Computed values

## GeSnSe4, atomically thin sheet, +0.8% in-plane biaxial strain
GGA-PBE results
remark: doubtful
electron band mass: 0.38 mₑ

## SnSi4C5 (I-4m2, No. 119), shear strain of +5.4% between the [100] and [001] directions
r²SCAN results
calculated band gap Eg: 1.31 eV

## TiTaNbCo9 (P4mm, No. 99), +1% equibiaxial strain in (001)
GGA-PBE results
out-of-plane strain ε⊥ for the (001) orientation: -0.961 %

## Ag2TaNbO6 (R3), +3% biaxial strain in the (0001) plane
GGA-PBEsol results
out-of-plane strain ε⊥ for the (0001) orientation: -3.178 %

## sodium manganese(III) oxide (P-1, No. 2), at 4.5 GPa
HSE03 results
maximum atom-resolved spin moment: 3.735 Bohr magnetons
measured: NaMnO2 (P-1) at ambient pressure: ordered moment 2.92 μB (for Mn, neutron powder diffraction)

## gallium monosulfide, atomically thin sheet
r²SCAN results
EA: 3.64 eV

## SiGe (Cm, No. 8), uniaxial strain ε = +1.5% along [100]
DFT-LDA results
strain energy Es: 1.990 meV per atom
uniaxial stress σ (positive in tension): 2.077 GPa

## WMoO6 (Imma, No. 74), +1% equibiaxial strain in (100), other strain components zero
PBE0@PBE results
calculated band gap Eg: 2.37 eV

## Cu2ScGaO4 (P-3m1, No. 164)
GGA-PBE results
atomic volume: 12.2 Å^3/atom

## Ti2SSe2Te (Cm, No. 8)
PBE+D3(BJ) results
calculated band gap Eg: 0.00 eV

## Zn4S3Se (P3m1), +1% biaxial strain in the (0001) plane
PBE0@PBE results
calculated band gap Eg: 3.20 eV

## In2AlP2As (P3m1, No. 156), at 2 GPa
DFT-LDA results
calculated smallest valence-to-conduction band gap at the same k-point: 0.752 eV

## Ta2Nb2AsBi3 (C2, No. 5)
DFT-LDA results
formation energy: 0.15 eV/atom

## spinel ZnCr2Se4
GGA-PBEsol results
atomic volume: 20.2 Å^3/atom

## copper iron tin sulphide (Fmm2, No. 42), +1.5% equibiaxial strain in (100)
PET-OMat-S (machine-learned potential) results
atomic volume: 20.3 Å^3/atom
measured: unstrained Cu2FeSnS4 (P-42m): volume 19.84 Å³/atom (diffraction)

## TaNbO5 (Cmmm, No. 65)
GGA-PBEsol results
calculated band gap Eg: 1.29 eV

## Hf2TiIrSi4 (Pm, No. 6), uniaxial strain ε = -1.5% along [010]
GGA-PBEsol results
DOS within ~0.2 eV of EF: 0.426 states/eV per atom
strain energy Es: 1.778 meV per atom
uniaxial stress σ (positive in tension): -2.292 GPa

## Ge5C3 (P3m1, No. 156)
GGA-PBEsol results
formation energy: 1.08 eV/atom

## Ga2AlAs3 (P3m1, No. 156)
PBE0@PBE results
calculated smallest valence-to-conduction band gap at the same k-point: 2.170 eV

## TaMo3SeTe7 (P3m1, No. 156)
GGA-PBEsol results
calculated band gap Eg: 0.00 eV

## CoPdTe4 (P2/m, No. 10), -1.6% equibiaxial strain in (001)
DFT-LDA results
a-axis lattice constant: 5.056 Å
unit-cell edge length b: 3.775 Å
length of lattice vector c: 6.864 Å
calculated density: 8.569 g cm⁻³
average distance from each atom to its closest neighbor: 2.527 Å
smallest first-neighbour distance of cobalt: 2.498 Å

## Ta5NbN6 (Cm, No. 8), uniaxial strain ε = +1% along [100]
GGA-PBEsol results
atomic volume: 11.3 Å^3/atom

## SnGeSi6 (P1), P1 order with 67% unlike pairs
GGA-PBE results
ΔE vs. Cm order: -0.785 meV per atom

## Rb2NiTe2 (Immm, No. 71), shear strain of +3% between the [100] and [010] directions
GGA-PBE results
remark: without LO-TO splitting
maximum zone-center phonon frequency (no LO-TO splitting): 230 cm⁻¹